Calculated properties

formula & space group & case & measured & method & remark & result \\
\hline
rhombohedral HfGeS$_{2}$ & R-3m, rhombohedral & - & - & SOGGA & - & volume per atom 20.7 Å3/atom \\
hexagonal MgYCu$_{2}$ & P6$_{3}$/mmc, hexagonal & - & - & optB88-vdW & - & density of states within about 0.2 eV of the Fermi energy 0.757 states/eV per atom \\
rhombohedral ordered Sr$_{0.5}$Ca$_{0.5}$Br & R-3m, rhombohedral & +1.5% strain applied along the [1-100] axis & - & BLYP & - & frequency of the lowest Γ-point optical mode (negative values denote imaginary frequencies) 11.44 cm⁻¹ \\
tetragonal ZrPd$_{3}$ & I4/mmm, tetragonal & in the TaPd$_{3}$ lattice & - & AM05 & - & density of states within about 0.2 eV of the Fermi energy 0.393 states/eV per atom; mean Fermi velocity ⟨v$_{F}$⟩ 4.667 10⁵ m/s \\
LiYS2 & I41/amd & - & - & OFR2 & - & formation energy per atom -2.01 eV per atom \\
trigonal silicon disulfide & P3$_{2}$21, trigonal & - & SiS2 (bulk chain structure of edge-sharing tetrahedra, Ibam): highest zone-centre phonon = 630 cm⁻¹ (Raman) & DFT-LDA & without LO-TO splitting & highest Γ-point phonon frequency 540 cm⁻¹ \\
tetragonal Cs$_{2}$BiOF$_{5}$ & I4mm, tetragonal & - & - & vdW-DF-cx & - & formation energy per atom -2.28 eV per atom \\
rhombohedral Mg$_{6}$SeTe$_{5}$ & R3, rhombohedral & - & - & vdW-DF3-opt2 & - & electron effective mass m* 0.18 m₀ \\